Computed values

Formula, Space group, System, measured, Functional, Remark, Result
CdYKN2, Pmm2, lattice parameters set to RbYCdN2 values, -, GGA-PBEsol, doubtful: the gap is so narrow that the bands may be crossed or inverted, calculated Eg (direct) 1.081 eV
Zn7S4Se3, R3m, (0001) in-plane biaxial strain of -0.8%, -, r²SCAN, -, relative change in the (0001) interplanar spacing 0.521 %
Ge3Si2C3, P3m1, -, -, r²SCAN, -, average DOS within approximately ±0.2 eV of the Fermi level 0.118 states/eV per atom
CdHgZn2S4, P3m1, -1% biaxial strain in the (0001) plane, -, GGA-PBE, -, calculated Eg (direct) 0.689 eV
GaIn3Se4, P3m1, (0001) in-plane biaxial strain of -2%, -, PBE+D3(BJ), without LO-TO splitting, maximum zone-center phonon frequency (no LO-TO splitting) 265 cm-1
WNbS4, Cm, shear strain of +1.8% between the [001] and [010] directions, -, GFN1-xTB (tight binding), -, average DOS within approximately ±0.2 eV of the Fermi level 0.720 states/eV per atom; energy relative to the unstrained structure 0.866 meV atom⁻¹; shearing stress (τ) 0.957 GPa
Pt3TeSe5, P31m, -, -, rev-vdW-DF2, -, calculated band gap Eg 0.0 eV
rutile-type ferrous fluoride, -, -, "FeF2 (amorphous): saturation moment per atom 1.3 μB (film, approximate; saturated at high field, below 21 K, magnetization)", PBE+U, not the ground state, magnetization M 1.3 μ_B/atom
Mg4GeSiO8, P3m1, (0001) in-plane biaxial strain of +3%, -, GGA-PBE, -, mean atomic volume 12 Å³/atom
CeOTe, P3m1, -, -, PET-OMat-S (machine-learned potential), -, mean atomic volume 25 Å³/atom
LiInO, P4/mmm, -, -, SevenNet-0 (machine-learned potential), -, C44 18.58 GPa; Poisson's ratio (Voigt–Reuss–Hill average) 0.298; polycrystalline longitudinal sound velocity 4.258 km s⁻¹; transverse elastic wave velocity in the polycrystal 2.285 km s⁻¹; elastic Debye temperature θD 316.2 K
AlInO3, R-3c, -, -, PBE+D3, -, conduction-band effective mass 0.26 m0
Pd2RuMo3Si3, P3m1, -, -, GGA-PBE, -, mean atomic volume 17 Å³/atom
L12 PdFe3, -, -, -, GGA-PBEsol, -, C44 78.17 GPa; largest atomic spin magnetic moment 2.664 μB; Poisson's ratio (Voigt–Reuss–Hill average) 0.398
Ge3Sn, P-3m1, -, -, GGA-PBE, -, mean atomic volume 27 Å³/atom
Sr2OI2, Ibam, (100) in-plane biaxial strain of +1%, "Sr2OI2 (Ibam): a = 7.412, b = 12.955, c = 6.475 Å (173 K, diffraction, on the paper's own axes)", GGA-PBE, -, a-axis lattice constant 7.612 Å; unit-cell parameter b 13.17 Å; c 6.608 Å; theoretical density 4.462 g cm⁻³; nearest-neighbor distance averaged over all atoms 2.817 Å; minimum first-shell distance around Sr 2.402 Å
BiNbLi2O6, R3, -, -, SevenNet-l3i5 (machine-learned potential), -, B0 67 GPa
AuCoFe2, P4/mmm, "-4.5% (110) biaxial strain, out-of-plane dimension fixed", -, GGA-PBEsol, -, average DOS within approximately ±0.2 eV of the Fermi level 0.883 states/eV per atom; average Fermi velocity 2.938 10⁵ m/s; spin polarization ratio near the Fermi energy -61.08 %; largest atomic spin magnetic moment 2.561 μB
GaAlN2, P3m1, "+2% biaxial strain in the (0001) plane, other dimensions held", -, PET-OMat-S (machine-learned potential), -, energy relative to the unstrained structure 12.47 meV atom⁻¹; ⟨σ∥⟩ (tension positive) 8.521 GPa
CoPtSi2, Pm, -, -, AM05, -, average DOS within approximately ±0.4 eV of the Fermi level 0.262 states/eV per atom
NiYSb, F-43m, -, volume 20.96 Å³/atom (diffraction), GGA-PBEsol, -, mean atomic volume 21 Å³/atom
MoW2NbS8, P3m1, -, -, r²SCAN, -, average DOS within approximately ±0.4 eV of the Fermi level 0.195 states/eV per atom
SnPbGe2Si16, Pm, -, -, GGA-PBE, -, mean atomic volume 22 Å³/atom
PbSiN2, P3m1, +0.5% biaxial strain in the (0001) plane, -, PBE+D3(BJ), doubtful, conduction-band effective mass 0.60 m0
CuAgBr2, P3m1, -, -, LDA, -, hole effective mass mh* harmonically averaged over directions 0.329 m0; Voigt–Reuss–Hill shear modulus 7.52 GPa; VRH-averaged elastic modulus E 21.51 GPa; C11 56.29 GPa; C12 42.53 GPa
ZnRu2La, P6_3/mmc, -, -, MACE-MPA-0 (machine-learned potential), -, formation energy -0.2 eV per atom
Ga7InP5As3, Cm, uniaxial strain ∥ [010]: -1%, -, GFN1-xTB (tight binding), -, energy relative to the unstrained structure 0.683 meV atom⁻¹; uniaxial normal stress (compression negative) -0.959 GPa
TiCu2MgO4, P-6m2, -, -, GGA-PBE, doubtful, average DOS within approximately ±0.2 eV of the Fermi level 0.429 states/eV per atom; largest atomic spin magnetic moment 0.182 μB
SnBaN3, Pm-3m, -, -, GGA-PBE, -, mean atomic volume 16 Å³/atom
ScCu2InO4, P-3m1, -1.5% biaxial strain in the (0001) plane, -, optB88-vdW, -, calculated Eg (direct) 1.254 eV
MoWTaTi, Cmm2, (010) in-plane biaxial strain of +1.6%, -, LDA, -, distance from tantalum to the furthest atom in its first coordination sphere 2.794 Å; relative change in the (010) interplanar spacing -1.658 %
GeBi2Sb2S7, P-3m1, -, -, rev-vdW-DF2, -, conduction-band effective mass 0.23 m0